crystal  symmetry  system  experiment  functional  remark  result
Pt$_{6}$GaSn  P4/mmm  -  -  PBE  -  density of states N(E) averaged over approximately E$_{F}$ ± 0.4 eV 0.454 states/eV per atom
4H-Ag  -  -  -  LDA  doubtful  density of states N(E) averaged over approximately E$_{F}$ ± 0.4 eV 0.271 states/eV per atom
TaNbN  P31m  Sb substituting for Ta, 11.1% Sb  -  LDA  -  density of states N(E) averaged over approximately E$_{F}$ ± 0.4 eV 0.415 states/eV per atom
Co2NiSi6  Immm  neutral Co-on-Ni antisite, 36-atom cell  -  PBEsol  -  density of states N(E) averaged over approximately E$_{F}$ ± 0.4 eV 0.277 states/eV per atom
CoAuSi2  Pmn21  Cu substituting for Au, 25% Cu  -  WC  doubtful: the average over energy may be far from the value at the Fermi level itself, and can even change the other way  density of states N(E) averaged over approximately E$_{F}$ ± 0.4 eV 0.320 states/eV per atom
rock-salt HfN  Fm-3m  -  shear modulus = 202 GPa (cubic), Young's modulus = 498 GPa (rock salt, orientation average from single-crystal elastic constants), C11 = 679 GPa (295 K, neutron scattering), C12 = 119 GPa (295 K, neutron scattering), C44 = 150 GPa (rock salt)  LDA  -  density of states N(E) averaged over approximately E$_{F}$ ± 0.4 eV 0.300 states/eV per atom; Voigt–Reuss–Hill shear modulus 180.5 GPa; aggregate Young's modulus Y (VRH) 453.1 GPa; elastic constant C$_{11}$ 711.6 GPa; elastic constant C$_{12}$ 107.2 GPa; elastic constant C$_{44}$ 126.1 GPa
ZrTiSi$_{2}$  Pmc2$_{1}$  Nb-for-Zr substitution (site 2 of 2), doped with 25% niobium  -  rSCAN  -  density of states N(E) averaged over approximately E$_{F}$ ± 0.4 eV 0.366 states/eV per atom
NbWS4  -  sheet  -  r2SCAN  -  density of states N(E) averaged over approximately E$_{F}$ ± 0.4 eV 0.389 states/eV per atom